At the revPBE+D3 level, Zn₂SSe (P3m1) (ε_biax = +3% in the (0001) plane, all other strains zero) shows a calculated VBM–CBM gap of 1.6 eV.

According to r2SCAN, NASICON-type RbSn₂P₃O₁₂ (uniaxial [0001] strain of +1.6%) has an average strain perpendicular to the loading direction of -0.576 %.

According to r2SCAN, antiperovskite Mn₃PdN (remark: not the ground state) has a near-Fermi-level density of states (DOS, window half-width ≈ 0.2 eV) of 0.629 states/eV per atom, a degree of spin polarisation around E_F of -67.01 % and a highest spin moment of any atom of 3.703 Bohr magnetons.

According to PBEsol, MgZn₃O₄ (R3m) (uniaxial [1-100] strain of -3%) has a cell volume per atom of 12 Å3/atom.

At the LDA level, AsBN₂ (R3m) shows a cell volume per atom of 12 Å3/atom.

In the lab, Cu2O (Pn-3m) shows a Poisson's ratio of 0.453 (Cu2O type, 293 K, Hill average from single-crystal elastic constants, ultrasonic pulse), a longitudinal speed of sound of 4.5 km/s (single crystal) and a Debye temperature of 185 K (cuprite, low-temperature limit). According to LDA, Cu2O (Pn-3m) has a Voigt-Reuss-Hill Poisson ratio ν_VRH of 0.486, a polycrystalline longitudinal elastic wave velocity v_l of 4.770 km/s, a transverse sound velocity v_t of the polycrystalline aggregate of 0.774 km/s and a Debye temperature from elastic constants of 114.0 K.

According to revPBE, Si4C3Ge (P-4m2) has a near-Fermi-level density of states (DOS, window half-width ≈ 0.2 eV) of 0.177 states/eV per atom.

Experimentally, RbBr (Fm-3m) has a highest zone-centre phonon of 88 cm⁻¹ (film, far-infrared transmission). According to SevenNet-l3i5+D3(BJ) (machine-learned potential), B2 RbBr (+2.25% strain along the [110] axis, no transverse cell relaxation) (remark: without LO-TO splitting) has a maximum zone-center phonon frequency (no LO-TO splitting) of 75 1/cm.

According to PET-MAD-S 1.6 (machine-learned potential), Hf₂Ti₂AlN₃ (P6₃/mmc) (biaxially strained by -2% in the (0001) plane) has a strain energy per atom of 10.63 meV atom⁻¹ and an avg. in-plane stress (+ = tension) of -6.994 GPa.

According to PBEsol, Co₂NiSi₆ (P-3m1) (biaxially strained by -2.4% in the (0001) plane) (remark: doubtful) has a strain energy per atom of 16.30 meV atom⁻¹.

According to LDA, NaCrSe₂ (R-3m) (uniaxial [1-100] strain of +1.5%) (remark: doubtful) has a hole eff. mass (directional harmonic avg.) of 2.808 m₀.

According to GLLB-SC, ZrTiO₄ (P2₁/m) (at a pressure of 9 GPa) (remark: doubtful) has a hole eff. mass (directional harmonic avg.) of 1.395 m₀.